Calculated properties

formula & symmetry & system & experiment & functional & remark & volume [Å³ per atom] \\
\hline
Ru2Al3 & I4/mmm & under biaxial strain of -1.5% in the (001) plane & - & PBEsol & - & 13.2 \\
Ga6AsP5 & C222 & - & - & PET-MAD-S 1.6 (machine-learned potential) & - & 20.6 \\
HfZrCu2Ga2 & P-6m2 & - & - & LDA & - & 15.5 \\
CoCuAl2 & Cmme & - & - & N12 & - & 12.1 \\
In2Ga2BAs5 & R3m & - & - & GFN1-xTB (tight binding) & - & 22.7 \\
MnOs4Co2Pd & I4/mmm & - & - & HSEsol & doubtful: it relaxed to a cell whose proportions differ from the given one's by over 8% & 13.2 \\
MoMnIr2 & P4/mmm & - & - & PBEsol & - & 13.6 \\
Co2Ag2Cu3 & R3m & under 9 GPa pressure & - & PET-OMat-S (machine-learned potential) & - & 12.6 \\
CsSbN2 & Fd-3m & - & - & PBEsol+D3 & - & 21.5 \\
Ta3Al4 & Immm & - & - & PET-OMat-S (machine-learned potential) & - & 16.6 \\
Ga2F3 & C2/m & - & - & r2SCAN & - & 14.2 \\
Rb4HfS4 & I-42m & - & - & HSE06 & - & 46.1 \\
PbSn2Mg2Te5 & I4mm & +1% [110] uniaxial strain & - & MACE-MPA-0 (machine-learned potential) & - & 31.5 \\
Na2MnS2 & Ibam & - & - & HISS & not the ground state & 22.5 \\
O & P42/mnm & - & - & SevenNet-0+D3(BJ) (machine-learned potential) & doubtful: it relaxed to a cell whose proportions differ from the given one's by over 8% & 19.9 \\
Ag2SiO3 & P212121 & -1.6% uniaxial strain along [010] & unstrained Ag2SiO3 (P212121): volume 13.35 Å³/atom (diffraction) & MACE-MPA-0+D3(BJ) (machine-learned potential) & - & 13.6 \\